DFT (PBE) gives In2Sc2YN5 (space group C2/m) a shortest distance between two atoms of 2.230 Å. DFT (PBE) gives tetragonal Fe2B(101) (space group I4/mcm) (t_film = 8.0 Å) a work function of 3.94 eV. When Fe2B (I4/mcm) is measured, the work function is 3.3 eV. r2SCAN meta-GGA predicts that Se_P (site 1 of 2) in ordered AlP0.5As0.5 (space group R3m) (1 out of 8) (remark: doubtful) has a net spin moment of the cell of 0.333 μB and a largest spin moment on one atom of 0.009 μB. DFT (PBEsol) gives ordered Ge0.75Si0.25 (space group R3m) a lattice constant a of 3.974 Å and a lattice constant c of 19.46 Å. SCAN gives Hf4CN3 (space group Pm-3m) a density of states within about 0.4 eV of the Fermi level of 0.269 states/eV per atom. DFT (PBE) predicts that Nb2Se3(010) (space group P21/m) (t_film = 6.9 Å) has a mean distance to the nearest neighbour of 2.498 Å, a distance between the film's outermost nuclei of 6.228 Å and a shortest distance between two atoms of 2.417 Å. PW91 gives FeB-type TiSi(001) (space group Pnma) (t_film = 9.9 Å) a density of states within about 0.2 eV of the Fermi level of 0.851 states/eV per atom. vdW-DF gives VNbN2 (space group P-6) a density of states within about 0.4 eV of the Fermi level of 0.171 states/eV per atom. DFT-LDA gives MoTaS2Se2 (space group P-6m2) a density of states within about 0.4 eV of the Fermi level of 0.373 states/eV per atom. DFT (PBEsol) gives orthorhombic SnCd2O4(010) (t_film = 14.9 Å) an electron affinity of 5.41 eV. WC gives Mn_Ti in ZnPd2Ti (space group P4/mmm) (Mn doping level: 25%) a density of states within about 0.4 eV of the Fermi level of 0.685 states/eV per atom, a spin polarisation near the Fermi level of -2.51 %, a net spin moment of the cell of 4.468 μB and a largest spin moment on one atom of 3.909 μB. DFT (PBE) gives Ag3GaMg8Li4 (space group Pm-3m) a volume of 18.6 Å³/atom. PBE+D3(BJ) gives neutral Mo_W (site 1 of 2) in MoW2NbS8 (space group P3m1) (36-atom host supercell) (remark: doubtful) a density of states within about 0.4 eV of the Fermi level of 0.188 states/eV per atom. DFT (PBEsol) predicts that Nb4Li3NaO12 (space group R3) (remark: doubtful) has a hole mass (harmonic mean over directions) of 2.563 m_e. DFT (PBE) gives SnTl2Cl6(111) (space group Fm-3m) (t_film = 17.8 Å) an ionization potential of 7.34 eV. DFT (PBE) gives W_Mo (site 1 of 2) in MoN (space group P63/mmc) (1 out of 16) a lattice constant a of 2.862 Å, a lattice constant c of 11.41 Å, a mean distance from the doped site to its 6 nearest neighbours of 2.135 Å and a change in volume per atom of 0.153 %. HSEsol gives the (110) surface of ScAlN2 (space group P4/mmm) (8.7 Å film) a calculated smallest direct gap of 2.487 eV. r2SCAN+SOC predicts that rock-salt PbSe(110) (space group Fm-3m) (t_film = 8.6 Å) has an ionization potential of 4.84 eV. DFT-LDA predicts that AlGaNP(11-20) (space group P3m1) (t_film = 7.1 Å) has a calculated band gap of 0.96 eV. PBE0@PBE predicts that SnMg4SiO8 (space group F-43m) has a calculated widest gap near the Fermi level of 5.794 eV and a calculated gap between filled and empty levels of 5.794 eV. DFT (PBE) gives bcc Hg a lattice constant a of 3.848 Å, a density of 11.69 g/cm³, a mean distance to the nearest neighbour of 3.333 Å and a shortest distance between two atoms of 3.333 Å. Experiment gives Hg (solid, R-3m) a density of 14.26 g/cm³ (single crystal, 227 K). HSE06@PBE predicts that Ta2O5(010) (space group Cmmm) (t_film = 19.5 Å) has a calculated smallest direct gap of 3.854 eV. When bulk Ta2O5 (Amm2) is measured, the band gap is 4.0 eV (powder, diffuse reflectance). DFT (PBE) predicts that vacancy-ordered double perovskite PbCs2Cl6(110) (space group Fm-3m) (t_film = 7.7 Å) has an electron affinity of 5.68 eV. DFT (PBE) predicts that the (100) surface of LaZn2InAs (space group P4/nmm) (7.1 Å film) has a density of states within about 0.2 eV of the Fermi level of 0.518 states/eV per atom. r2SCAN meta-GGA gives C_B in RhLiB2 (space group P-6m2) (1 out of 12) (remark: doubtful: the average over energy may be far from the value at the Fermi level itself, and can even change the other way) a density of states within about 0.4 eV of the Fermi level of 0.344 states/eV per atom. DFT-LDA predicts that the (0001) surface of dhcp Al (space group P63/mmc) (4.7 Å film) (remark: doubtful) has a density of states within about 0.2 eV of the Fermi level of 0.457 states/eV per atom. MACE-MPA-0 (machine-learned potential) predicts that rutile-type IrO2(100) (t_film = 4.5 Å) has a surface energy of 1.62 J/m2. DFT (PBEsol) predicts that MoZrN2 (space group P-6m2) has a lowest optical phonon at the zone centre (negative if imaginary) of 175.7 cm⁻¹. MACE-MPA-0 (machine-learned potential) gives GaRhNb2(110) (space group Pmmm) (t_film = 9.3 Å) a surface energy of 1.77 J/m2. DFT-LDA predicts that Sn_In in a sheet of InSe (1 out of 24) (remark: doubtful) has a net spin moment of the cell of 0.500 μB and a largest spin moment on one atom of 0.061 μB. DFT (PBEsol) predicts that ordered Sn0.25Ge0.75 (space group C2/m) has a volume of 25.7 Å³/atom. optB88-vdW gives orthorhombic PtSi a density of states within about 0.2 eV of the Fermi level of 0.229 states/eV per atom.